First-principles data

Al₇In (space group P4/mmm) by DFT-PBE => density of states within about 0.2 eV of the Fermi energy 0.384 states/eV per atom
Mo₂TiS₃Se₃ (space group P3m1) by optB88-vdW => density of states within about 0.2 eV of the Fermi energy 0.135 states/eV per atom
AlN, sheet, uniaxially strained by +1.6% along a shortest lattice vector, transverse dimensions unchanged by PET-OMAD-S (machine-learned potential) => strain energy per atom 4.583 meV atom⁻¹, 2D uniaxial stress σ (positive in tension) 2.175 N/m
Al₂In₃As₂Sb₃ (space group R3m), -2% (0001) biaxial strain by DFT-PBE => strain energy per atom 7.789 meV atom⁻¹, mean in-plane stress σ∥ (positive = tensile) -2.055 GPa
ZrGe2SiO8 (space group Imm2) by SevenNet-l3i5+D3(BJ) (machine-learned potential) => ΔE vs. Cmm2 order -0.788 meV atom⁻¹
WSe3 (space group Pm-3m) by DFT-PBE => density of states within about 0.2 eV of the Fermi energy 0.687 states/eV per atom, average Fermi velocity 5.967 10⁵ m/s
CdPb₃Se₂Te₂ (space group R3m), [11-20]–[1-100] shear strain: +0.75% by DFT-PBEsol => calculated direct gap Eg,dir 0.551 eV
SnGeSi₂O₈ (space group P2/m) by AM05 => hole effective mass (harmonic mean over directions) 1.335 m0
Zn₆P₃As (space group R-3m) by PET-OMat-S (machine-learned potential) => lowest optical-branch frequency at the BZ center (negative for an imaginary mode) -67.58 1/cm
SnMgTe2 (space group R-3m) by PET-OMat-S (machine-learned potential) => formation energy -0.54 eV/atom
AsAlNP (space group R3m) by DFT (LDA) (remark: doubtful: the gap is so narrow that the bands may be crossed or inverted) => calculated electronic band gap 0.13 eV
Mo₂TaN₃ (space group P-6m2), uniaxial [0001] strain of -1% by DFT-PBEsol => atomic volume 10.0 Å³ per atom
TiHf₂O₆ (space group P-3m1) by SCAN => calculated direct gap Eg,dir 2.404 eV
rutile GeO₂ (space group P4₂/mnm) by hybrid DFT (HSE06) => calculated electronic band gap 3.74 eV; vs experimental value: band gap = 4.6 eV (rutile, single crystal, spectroscopic ellipsometry)
GeHfCSn (space group Pmm2) by DFT-PBEsol => density of states within about 0.2 eV of the Fermi energy 0.511 states/eV per atom, average Fermi velocity 4.268 10⁵ m/s
FeCSe₃ (space group R-3c) by DFT-PBEsol => density 6.314 g cm⁻³, mean nearest-neighbor separation 1.971 Å, a-axis lattice constant 5.758 Å, lattice constant c 16.75 Å, average Se-site bond length (first coordination sphere) 1.865 Å
NiPtGe₂ (space group Pmc2₁), under uniaxial strain of +2.4% in the [010] direction, other dimensions fixed by DFT (r2SCAN) => density of states within about 0.2 eV of the Fermi energy 0.283 states/eV per atom
HfSnS4 (space group Cmmm), -0.75% biaxial strain in the (001) plane by MACE-MPA-0 (machine-learned potential) => strain energy per atom 0.796 meV atom⁻¹, mean in-plane stress σ∥ (positive = tensile) -0.743 GPa
Sn₂SSeTe₂ (space group P3m1) by DFT-PBEsol => density of states within about 0.2 eV of the Fermi energy 0.537 states/eV per atom
NiCo₃Si₈ (space group C2/m), uniaxial [100] strain of +1% by DFT-PBE => a-axis lattice constant 12.73 Å, unit-cell edge length b 3.790 Å, lattice constant c 6.547 Å, density 4.917 g cm⁻³, mean nearest-neighbor separation 2.318 Å, minimum first-shell coordination distance d_min of Si 2.309 Å
Zr2HfN3 (space group Immm), on the lattice of Zr2TiN3 by DFT-PBE => mean nearest-neighbor separation 2.233 Å, mean Hf-site bond distance (CN = 6) 2.226 Å
GaB₅N₄P₂ (space group Cm), at 1 gigapascals by DFT (LDA) => atomic volume 11.7 Å³ per atom
CeC3O6H3 (space group R3m), -1% biaxial strain in the (0001) plane by DFT (r2SCAN) => magnetization M 0.08 Bohr magnetons per atom
PbHfN2 (space group P3m1) by PBE+D3(BJ) => atomic volume 19.4 Å³ per atom
V₄CP₂ (space group P-62m) by DFT-PBE => atomic volume 11.8 Å³ per atom
GaInPAs (space group P3m1), (0001) plane strained biaxially by +3%, remaining dimensions unchanged by r2SCAN+D3(BJ) => calculated direct gap Eg,dir 0.344 eV
LiAg7O4 (space group C2/m), -1.5% biaxial strain in the (100) plane by DFT-PBEsol => calculated electronic band gap 0.53 eV
SnNiAu₂ (space group Fm-3m) by DFT-PBEsol (remark: without LO-TO splitting) => top zone-centre optical mode 146 1/cm
MnRh₃O₆ (space group Cmmm) by PBE+U => formation energy -1.37 eV/atom
Li4AgCuSb2 (space group R3m) by PET-OMat-S (machine-learned potential) => atomic volume 17.2 Å³ per atom
HgCs₂S₂O₆ (space group R-3m) by HSE06@PBE => calculated direct gap Eg,dir 3.440 eV
Pt₇VSi₅Ge₃ (space group Pm) by DFT-PBE => formation energy -0.51 eV/atom